Calculated properties

According to N12, Ca3NbVO8 [Cm] (remark: doubtful: the cell and its end members may not have kept one structure) has an excess enthalpy over a mechanical mixture of C2/m Ca₃V₂O₈ and C2/m Ca₃Nb₂O₈ of 9.686 meV atom⁻¹.
At the LDA level, ScNi [Pm3̄m, no. 221] shows a near-Fermi-level density of states (DOS, window half-width ≈ 0.2 eV) of 0.643 states/eV per atom and an average Fermi velocity of 5.973 10⁵ m/s.
According to SevenNet-l3i5 (machine-learned potential), LaY₄Ta₂O₁₂ [Cm, no. 8] has a cell volume per atom of 14.2 Å3/atom.
At the MS-PBEl level, La₂Sc₂Ge₂N [I4/mmm, no. 139] shows a cell volume per atom of 22.3 Å3/atom.
According to TM, Co₂InGe₂ [P3̄m1, no. 164] has a cell volume per atom of 14.8 Å3/atom.
According to PBEsol, Rh6CuNiAl4 [I4/mmm] has a cell volume per atom of 12.9 Å3/atom.
According to r2SCAN+SOC, Mg₆Hf₂ZrIn₃ [C2/m, no. 12] (remark: doubtful: it includes the strain energy of another functional's geometry) has a formation energy of -0.18 eV/atom.
At the PBEsol level, CsBe₄As₃ [P4/mmm, no. 123] (remark: doubtful) shows an ε∞ (isotropic average) of 9.420, an orientation-averaged phonon thermal conductivity at room temperature of 4.819 W/(m·K), a lattice thermal conductivity perpendicular to the c axis at room temperature of 6.378 W/(m·K), a c-axis κ_lat at room temperature of 1.699 W/(m·K), a directionally averaged lattice thermal conductivity at room temperature without isotope scattering of 4.819 W/(m·K) and a long-wavelength refractive index n∞ averaged over polarisation directions of 3.069.
According to HSE06, AlInGa₄P₂As₄ [C222, no. 21] has a theoretical bandgap of 1.71 eV.
At the HSE06 level, BiNbO₄ [Cmc2₁, no. 36] (uniaxial strain ε = +0.75% along [010]) shows a cell volume per atom of 14.0 Å3/atom. In the lab, unstrained BiNbO4 (P-1) shows a volume of 13.55 Å³/atom (diffraction).
According to HSE06, MgCdHgS₃ [Imm2, no. 44] has a theoretical bandgap of 2.04 eV.
According to Vashishta (force field), WZ InP (uniaxial strain ε = +0.5% along [11̄00]) has a cell volume per atom of 25.9 Å3/atom. Measurements on unstrained InP (F-43m) find a volume of 25.03 Å³/atom (diffraction).
At the r2SCAN level, SrCu2Ag3 [R3m] shows a formation energy of 0.04 eV/atom.
At the r2SCAN+rVV10 level, HgGeS [P3m1, no. 156] (biaxial ε∥ = -1.2%, (0001) plane) (remark: without LO-TO splitting) shows a maximum zone-center phonon frequency (no LO-TO splitting) of 386 cm-1.
At the HSE06 level, Al₄CN₂O [I4̄2m, no. 121] (at p = 9 GPa) shows a theoretical min. direct gap of 3.637 eV.
According to PET-OMAD-S (machine-learned potential), Ta₃W₄Ti [Pmm2, no. 25] has a softest optical mode frequency at q = 0 (negative if unstable) of 97.21 cm-1.